DFT results

According to r²SCAN, AgCd₂GaO₄ (I4̄2m) has a formation energy of -1.26 eV per atom.
At the r²SCAN level, HgMg₃S₃Se (R3m) (remark: without LO-TO splitting) shows a highest zone-center phonon of 388 cm⁻¹.
According to HSE06, Ta3Nb5Au2 (Amm2) (at 2 GPa) has a computed band gap of 0.00 eV.
According to r²SCAN+D3(BJ)-ATM, Zn₄SeS₂Te (Cm) has a formation energy of -0.80 eV per atom.
According to r²SCAN+D4, KS₈ (I4̄m2) has a formation energy of -0.23 eV per atom.
At the GW (G0W0 from HSE06) level, GaB₃N₃P (R3m) shows a computed smallest direct gap of 2.816 eV.
According to SCAN, rock-salt TiC (Fm-3m) has a volume of 10.1 Å³ per atom. In experiments on it, the volume is 10.13 Å³/atom (diffraction).
According to HSE06, InGaAs₂ (P3m1) has a computed smallest direct gap of 0.412 eV. In the lab, Ga0.5In0.5As (alloy, F-43m) shows a band gap of 0.72 eV (polycrystal, 300 K, direct, n = 5e16 to 2.5e18 cm-3, photoconductivity).
According to MGGAC, BiGaO₂S (P4mm) has a hole mass (harmonic mean over directions) of 0.699 m_e.
At the r²SCAN level, CaCdH₂O₂F₂ (Pm) (remark: doubtful) shows a hole mass (harmonic mean over directions) of 2.443 m_e.
At the DD-RSH-CAM level, AlBN₂ (P4̄m2) (at 7.5 GPa) shows a computed band gap of 5.29 eV.
According to HSEsol, Pb3SnSe3Te (R3m) has a computed band gap of 0.39 eV.
At the HISS+SOC level, bcc tantalum metal (uniaxially strained by +2% along [001]) shows a density of states within about 0.2 eV of the Fermi level of 1.020 states/eV per atom and a mean Fermi velocity of 6.927 10⁵ m/s.
At the r²SCAN+rVV10 level, FePTe (P2₁/c) shows a volume of 16.4 Å³ per atom.
At the PET-MAD-S 1.6 (machine-learned potential) level, B₂NP (I4̄2d) (at 6 GPa) shows a mean lattice thermal conductivity at 300 K of 210.5 W/(m K), a lattice thermal conductivity across the c axis at 300 K of 221.4 W/(m K), a lattice thermal conductivity along the c axis at 300 K of 188.8 W/(m K) and a mean lattice thermal conductivity at 300 K with a single isotope of each element of 226.0 W/(m K).
According to LDA, MgCd4O5 (I4/m) (+2% biaxial strain in the (100) plane) has a density of states within about 0.2 eV of the Fermi level of 0.116 states/eV per atom.
According to PBEsol, Y₂ZrN₃ (P3̄m1) has an elastic constant C33 of 391.6 GPa, an elastic constant C44 of 156.6 GPa, a Drude plasma energy (mean over directions) of 4.834 eV, a Drude plasma energy (in the basal plane) of 5.236 eV, a Drude plasma energy (along c) of 3.908 eV and a resistivity times mean free path, ρλ (mean over directions) of 17.11 10⁻¹⁶ Ω m².
At the r²SCAN level, MgPd5 (Cmmm) (at 3 GPa) shows a longest distance from Pd to its first shell of neighbours of 2.784 Å and a change in volume of -1.799 %.
According to MACE-MPA-0 (machine-learned potential), BaNi₃Cu₂ (P6/mmm) has a bulk modulus of 86 GPa.
According to MS-PBEl, Fe₃PdC (Pm3̄m) has a magnetic moment of 1.70 μB per atom.
At the TASK level, Pb₃Hg₂Se₂Te₃ (R3m) shows a density of states within about 0.2 eV of the Fermi level of 0.200 states/eV per atom.
At the LDA (VWN) level, PdAg3 (Pm-3m) (remark: doubtful) shows a density of states within about 0.2 eV of the Fermi level of 0.275 states/eV per atom.
At the rev-vdW-DF2 level, SbB₃P₂As₂ (P3m1) shows a formation energy of -0.11 eV per atom.
According to MACE-MPA-0+D3(BJ) (machine-learned potential), GaAlNP (P3m1) has a lowest optical phonon at the zone centre (negative if imaginary) of 114.3 cm⁻¹.
At the LDA level, MgGeZn2S2O2 (Pmm2) shows a volume of 17.7 Å³ per atom.
According to PET-OMat-S (machine-learned potential), TiMnCoSn (F-43m) (+1.5% biaxial strain in the (001) plane) has an energy relative to the unstrained cell of 5.866 meV/atom and a mean in-plane stress, positive in tension of 4.400 GPa.
At the PBEsol level, Ba₂MgS₂Br₂ (I4/mmm) shows a hole mass (harmonic mean over directions) of 0.804 m_e, a shear modulus (Hill average) of 18.97 GPa, a Young's modulus (Hill average) of 49.14 GPa, an elastic constant C11 of 79.37 GPa and an elastic constant C12 of 24.06 GPa.
At the HSE06 level, RbCs₂K₂F₅ (C2/m) shows a bulk modulus of 25 GPa.
According to PBEsol, TiPtAl₂ (P4/mmm) (fixed TiNiAl₂ cell) has a resistivity times mean free path, ρλ (in the basal plane) of 20.46 10⁻¹⁶ Ω m² and a resistivity times mean free path, ρλ (along c) of 17.77 10⁻¹⁶ Ω m².
At the HSE06 level, Rb₂Cs₂HgP₂ (R3̄m) shows a computed band gap of 1.43 eV.
According to PBEsol+DMFT, BaNbP₂O₈ (C2/m) (uniaxially strained by +2.25% along [100]) has a largest lasting moment of a d shell in the paramagnet of 0.933 μB and a largest instantaneous moment of a d shell of 1.489 μB.
At the r²SCAN level, β-PdCu (under biaxial strain of -1.5% in the (111) plane, other dimensions fixed) shows a mean distance to the nearest neighbour of 2.546 Å, a shortest distance from Cu to its first shell of neighbours of 2.546 Å and a longest distance from Cu to its first shell of neighbours of 2.581 Å.